How well do first-principles methods describe C5N5S3Cl (P21/c)?

Volume. Calculations give 15.89 Å³/atom with r2SCAN+rVV10. In the lab it is 16.60 Å³/atom (293 K, diffraction).